zinc-blende GaN | r2SCAN | volume 11 Å³/atom [experiment: GaN (P63mc): volume = 11.52 Å³/atom (diffraction)]
C15 Pt2Sr | r2SCAN | volume 20 Å³/atom
Ba3GeO (Pnma) | HSE06 | volume 31 Å³/atom
CoMn (#221) | r2SCAN+rVV10 | volume 11 Å³/atom
TbMgCo4 (F-43m) | r2SCAN | volume 14 Å³/atom
CoSi3P3 (#4) | r2SCAN+rVV10 | volume 15 Å³/atom
Pb2RhLi (#63) | r2SCAN | volume 22 Å³/atom
MoTl2F5 (#15) | r2SCAN+U | volume 18 Å³/atom
Co8MnY3 (#160) | r2SCAN | volume 15 Å³/atom
Hf15CrN8 (#44) | r2SCAN | volume 15 Å³/atom
Ga6La (#125) | r2SCAN+rVV10 | volume 20 Å³/atom
Rh2Ge3 (P63/mmc) | r2SCAN | volume 16 Å³/atom
WMoSi4 (P4/mmm) | r2SCAN | volume 13 Å³/atom
Cu3AsSe4 (I-42m) | r2SCAN | volume 21 Å³/atom
BaSrNiWO6 (F-43m) | r2SCAN+U | volume 13 Å³/atom
TmSrF5 (#15) | r2SCAN | volume 13 Å³/atom
ordered Ga0.25Al0.75Sb (#215) | r2SCAN+rVV10 | volume 29 Å³/atom
ordered AgIn0.5Al0.5Te2 (#82) | r2SCAN | volume 32 Å³/atom
Ga2Ti6O (#225) | r2SCAN | volume 15 Å³/atom
Mg2La2Sb3 (#12) | r2SCAN+rVV10 | volume 30 Å³/atom
SnPd7Sb2 (#11) | r2SCAN | volume 17 Å³/atom
GaRh6Mn5 (#65) | r2SCAN | volume 14 Å³/atom
MoSe11F72 (#147) | optB86b-vdW | volume 14 Å³/atom
BeAl2O4 (Pnma) | r2SCAN+U | volume 8 Å³/atom [experiment: volume = 8.16 Å³/atom (diffraction)]